compound	space group	case	theory	result
O2ScTl	R-3m	-	r2SCAN	average volume per atom 14.6 Å3/atom
ordered Mg0.2Zn0.8S	Pmn21	ion: Mn2+	a hybrid's calculation of manganese's light (HSE06 ΔSCF on r2SCAN+U's structure, scaled to measurement)	emission energy E_em of Mn²⁺ 1.73 eV
Zr3Ru2OsB3	Amm2	(010) surface	r2SCAN	surface energy per unit area 2.87 J/m²
N2RuZn	I-42d	(213) face	r2SCAN	surface energy per unit area 1.19 J/m²